With HSEsol, we obtain for the (110) facet of IK (Pm-3m) (d_slab = 15.4 Å) a calculated direct band gap of 3.928 eV. As measured, bulk IK (rocksalt, Fm-3m) has a band gap of 6.2 eV.
Calculations on the (10-10) facet of C₂NbSc (R-3m) (d_slab = 3.7 Å) with AM05 (remark: doubtful: the gap is so narrow that the bands may be crossed or inverted) yield a calculated direct band gap of 0.199 eV.
Calculations on LiNa₂O₆Rh₃ (C2/m) with r²SCAN0 yield a calculated direct band gap of 4.604 eV.
With HSE06@PBE, we obtain for CdS₂Zn (R3m) a calculated direct band gap of 2.213 eV.
Calculations on the (11-20) facet of Al₃InN₄ (P3m1) (d_slab = 8.0 Å) with HSE06@PBE yield a calculated direct band gap of 2.523 eV.
Calculations on the (100) facet of CuIn₂PS₂ (I-4m2) (d_slab = 8.0 Å) with HSE06 yield a calculated direct band gap of 0.901 eV.
With LDA, we obtain for a sheet of Ga4N3Cl3 (Cm) (1 layer) a calculated direct band gap of 2.096 eV.
With rVV10, we obtain for a two-dimensional crystal of In₂SSe (R3m) (4-layer) a calculated direct band gap of 0.533 eV.
With PBE, we obtain for the (11-20) facet of BaO₂Zr (R3m) (d_slab = 5.6 Å) (remark: doubtful: the gap is so narrow that the bands may be crossed or inverted) a calculated direct band gap of 0.275 eV.
Calculations on a two-dimensional crystal of PtSSe (C2/m) (1 monolayer) with LDA yield a calculated direct band gap of 1.626 eV.
With PBE0@PBE, we obtain for the (0001) facet of α-quartz GeO₂ (d_slab = 9.6 Å) a calculated direct band gap of 6.109 eV. Experimentally, bulk GeO2 (hexagonal, quartz type, P3121) has a band gap of 6.6 eV.
Calculations on the (110) facet of HfMgN₂ (I-42d) (d_slab = 6.9 Å) with optB88-vdW yield a calculated direct band gap of 1.196 eV.
With PBEsol, we obtain for the (11-20) facet of wurtzite InSb (d_slab = 9.2 Å) a calculated direct band gap of 1.069 eV. When bulk InSb (ZnS type, F-43m) is measured, the band gap is 0.17 eV (298 K).
Calculations on the (11-20) facet of CuPt-type As₂GaIn (d_slab = 8.4 Å) with PBE yield a calculated direct band gap of 0.943 eV. In experiments on Ga0.5In0.5As (alloy, F-43m), the band gap is 0.72 eV (polycrystal, 300 K, direct, n = 5e16 to 2.5e18 cm-3, photoconductivity).
Calculations on the (001) facet of B1 GaN (d_slab = 8.4 Å) with PBEsol yield a calculated direct band gap of 1.945 eV. When bulk GaN (wurtzite, P63mc) is measured, the band gap is 3.42 eV (300 K).
Calculations on alpha-GeSe (Pnma) with PBE0@PBE yield a calculated direct band gap of 2.075 eV. Measurements on GeSe (Pnma) find a smallest direct gap of 1.15 eV (single crystal, room-temperature absorption).
With PBE0@PBE, we obtain for GeO₄Sn (P-42₁m) a calculated direct band gap of 3.115 eV.
With HSEsol, we obtain for a sheet of 2H-SnS2 (P-3m1) (1 layer) a calculated direct band gap of 2.602 eV. Measurements on bulk SnS2 (CdI2 type (C6), P-3m1) find a smallest direct gap of 2.88 eV (direct transition, optical absorption).
With PBE, we obtain for the (11-20) facet of GaInO₄Zn (R3m) (d_slab = 5.0 Å) a calculated direct band gap of 1.167 eV. Experiment gives bulk GaInO4Zn (R-3m) a band gap of 3.5 eV (single crystal).
With LDA, we obtain for the (010) facet of B₄N₃P (Cm) (d_slab = 5.4 Å) a calculated direct band gap of 2.519 eV.
With HSE06, we obtain for the (001) facet of S₂Si (Pa-3) (d_slab = 11.4 Å) (remark: doubtful: the cells may differ in a second way, such as a distortion that only some of them made, so their differences needn't come from the stated change) a calculated direct band gap of 3.137 eV.
With LDA, we obtain for the (11-20) facet of CdGeN₂ (R3m) (d_slab = 8.4 Å) a calculated direct band gap of 0.335 eV.
With HSE03, we obtain for a two-dimensional crystal of BN (P-6m2) (1 monolayer) a calculated direct band gap of 5.805 eV. When BN (hexagonal (layered), P63/mmc) is measured, the smallest direct gap is 6.42 eV (film, 300 K, photocurrent excitation spectroscopy).
With MS2, we obtain for the (100) facet of Ag₃Cl₄Li (C2/m) (d_slab = 12.8 Å) a calculated direct band gap of 2.018 eV.
With LDA, we obtain for CsI₃ (Pnma) a calculated direct band gap of 1.879 eV. Measurements on it find a band gap of 1.79 eV (single crystal).
With HSE06@PBE, we obtain for the (110) facet of sphalerite-type CdSe (d_slab = 6.5 Å) a calculated direct band gap of 2.274 eV. In the lab, bulk CdSe (zincblende, F-43m) shows a band gap of 1.7 eV (300 K).
Calculations on ZrSn2S6 (C2/m) with r²SCAN+D3(BJ) yield a calculated direct band gap of 1.327 eV.
With HSE06@PBE, we obtain for the (0001) surface of α-quartz SiO2 (P3121) (9.2 Å film) a calculated direct band gap of 5.541 eV. When bulk SiO2 (P42/mnm) is measured, the optical gap is 8.75 eV (single crystal, 290 K, optical absorption threshold).
Calculations on LiIO3 (P63) with WC yield a calculated direct band gap of 3.079 eV.
Calculations on the (010) surface of AlB2N3 (Cm) (7.9 Å film) with HSE06@PBE yield a calculated direct band gap of 3.633 eV.
With PBE, we obtain for MgS (P6₃mc) a calculated direct band gap of 3.371 eV.
Calculations on the (100) surface of HfO2 (Pca21) (7.8 Å film) with HSE06@PBE yield a calculated direct band gap of 5.920 eV. Experimentally, bulk HfO2 (monoclinic, P21/c) has a smallest direct gap of 5.61 eV (powder, 300 K, diffuse reflectance).